{"formula": "KBaHgSb", "sg": "P-43m", "xc": "DFT-r2SCAN", "mean atomic volume [Å³/atom]": 36.5}
{"formula": "C18H8N4O2", "sg": "C2/m", "case": "under 4 GPa", "xc": "MACE-MPA-0+D3(BJ) (machine-learned potential)", "mean atomic volume [Å³/atom]": 8.7, "measured": "C18H8N4O2 (C2/m) at ambient pressure: volume 10.04 Å³/atom (296 K, diffraction)"}